{"formula": "Y3Ge7", "sg": "Cmmm", "xc": "r2SCAN", "B_0 [GPa]": 79}
{"formula": "MgBe5N4", "sg": "R3m", "xc": "r2SCAN", "B_0 [GPa]": 203}
{"formula": "NaLi2Bi", "sg": "Fm-3m", "xc": "r²SCAN+rVV10", "B_0 [GPa]": 28}
{"formula": "ScMo2B6", "sg": "R-3m", "xc": "r2SCAN", "B_0 [GPa]": 264}
{"formula": "Mg3BeS4", "sg": "R3m", "xc": "r2SCAN", "B_0 [GPa]": 73}
{"formula": "Al4SnSb2Te", "sg": "I-4", "xc": "r²SCAN+rVV10", "B_0 [GPa]": 53}
{"formula": "K5OCl", "sg": "C2/c", "xc": "r²SCAN+rVV10", "B_0 [GPa]": 12}
{"formula": "Ag2BeGeTe4", "sg": "I-4", "xc": "r2SCAN", "B_0 [GPa]": 48}
{"formula": "BaW6O12", "sg": "R-3", "xc": "r2SCAN", "B_0 [GPa]": 122}
{"formula": "MnAl2O4", "sg": "Pnma", "xc": "r²SCAN+U", "B_0 [GPa]": 155, "experiment": "MnAl2O4 (Fd-3m): bulk modulus 200 GPa (single crystal, Brillouin scattering)"}
{"formula": "V6O13", "sg": "C2/m", "xc": "r²SCAN+U", "B_0 [GPa]": 177}
{"formula": "LaO(O2)", "sg": "C2/m", "xc": "r²SCAN+rVV10", "B_0 [GPa]": 108}
{"formula": "WMoSeS3", "sg": "P3m1", "xc": "r²SCAN+rVV10", "B_0 [GPa]": 57}
{"formula": "Sc2TlC", "sg": "P6_3/mmc", "xc": "PBEsol", "B_0 [GPa]": 90}
{"formula": "KNa3Ta4Si8O28", "sg": "P1", "xc": "r2SCAN", "B_0 [GPa]": 41}
{"formula": "Ra3Ba3IrAu", "sg": "R3", "xc": "r2SCAN", "B_0 [GPa]": 10}
{"formula": "PdCu3Zn4", "sg": "I4/mmm", "xc": "r2SCAN", "B_0 [GPa]": 140}
{"formula": "Ra2CaWO6", "sg": "Fm-3m", "xc": "r²SCAN+U", "B_0 [GPa]": 120}
{"formula": "B-phase VO2", "xc": "r2SCAN", "B_0 [GPa]": 172, "experiment": "VO2 (C2/m): bulk modulus 129.1 GPa (nanostructure, X-ray diffraction in a diamond anvil cell)"}
{"formula": "FeAu2RhO4", "sg": "R-3m", "xc": "r²SCAN+U", "B_0 [GPa]": 176}
{"formula": "CaI2", "sg": "P-3m1", "xc": "r²SCAN+rVV10", "B_0 [GPa]": 14}
{"formula": "Ti3NiPd2O", "sg": "Fd-3m", "xc": "r2SCAN", "B_0 [GPa]": 200}
{"formula": "Cs3Al3OSe4S", "sg": "P-1", "xc": "r2SCAN", "B_0 [GPa]": 14}
{"formula": "Y3P2Te", "sg": "P-3m1", "xc": "r²SCAN+rVV10", "B_0 [GPa]": 83}